Calculated properties

ZrS2, two-dimensional crystal by DFT (r2SCAN) (remark: without LO-TO splitting) -> highest zone-center phonon frequency 350 cm-1
alpha-Zr (P63/mmc, hexagonal), -2.4% biaxial strain parallel to (0001) by DFT (LDA) (remark: without LO-TO splitting) -> highest zone-center phonon frequency 178 cm-1
ordered InP0.5As0.5 (P-4m2, tetragonal), +2.25% strain applied along the [001] axis by revPBE+D3(BJ) (remark: without LO-TO splitting) -> highest zone-center phonon frequency 303 cm-1
ordered In0.5Ga0.5Se (R3m, rhombohedral) by vdW-DF-cx (remark: without LO-TO splitting) -> highest zone-center phonon frequency 268 cm-1
HAlO2 (Pnnm, orthorhombic) by DFT (PBEsol) (remark: doubtful; without LO-TO splitting) -> highest zone-center phonon frequency 1598 cm-1; vs experimental value: HAlO2 (boehmite, orthorhombic, Cmc21): highest zone-centre phonon = 3290 cm⁻¹ (powder, 300 K, FTIR)
Sc2ZnPb (P4/mmm, tetragonal), +1.5% strain applied along the [100] axis by PET-OMat-S (machine-learned potential) (remark: without LO-TO splitting) -> highest zone-center phonon frequency 215 cm-1
Sc3InBN5 (R3m, rhombohedral) by SevenNet-0 (machine-learned potential) (remark: without LO-TO splitting) -> highest zone-center phonon frequency 695 cm-1
zinc-blende CdTe (F-43m, cubic), -4.5% strain applied along the [111] axis by r2SCAN+rVV10 (remark: without LO-TO splitting) -> highest zone-center phonon frequency 145 cm-1; vs experimental value: unstrained CdTe (F-43m): highest zone-centre phonon = 141 cm⁻¹ (Raman scattering)
delafossite AgInO2 (R-3m, rhombohedral), -1.2% biaxial strain parallel to (10-10) by PET-OMAD-S (machine-learned potential) (remark: without LO-TO splitting) -> highest zone-center phonon frequency 614 cm-1; vs experimental value: unstrained AgInO2 (3-layer polytype, R-3m): highest zone-centre phonon = 614 cm⁻¹ (powder, Raman)
WCo (P-6m2), on the lattice of WRu by DFT (PBEsol) (remark: without LO-TO splitting) -> highest zone-center phonon frequency 142 cm-1
ZrCoBi (F-43m), -1.5% uniaxial strain along [001], other dimensions held by MACE-MPA-0 (machine-learned potential) (remark: without LO-TO splitting) -> highest zone-center phonon frequency 231 cm-1
HgBaBi (P-6m2, hexagonal) by PET-MAD-S 1.6 (machine-learned potential) (remark: without LO-TO splitting) -> highest zone-center phonon frequency 93 cm-1
GeHfO2S (P4/mmm, tetragonal) by SevenNet-0 (machine-learned potential) (remark: without LO-TO splitting) -> highest zone-center phonon frequency 539 cm-1
HgZnSeTe (R3m, rhombohedral) by DFT (PBEsol) (remark: without LO-TO splitting) -> highest zone-center phonon frequency 206 cm-1
Si7C3 (R3m, rhombohedral) by MEAM (force field) (remark: doubtful: it relaxed to a cell whose proportions differ from the given one's by over 8%; without LO-TO splitting) -> highest zone-center phonon frequency 978 cm-1
RbScTa2O6 (I-42m) by MACE-MPA-0 (machine-learned potential) (remark: without LO-TO splitting) -> highest zone-center phonon frequency 702 cm-1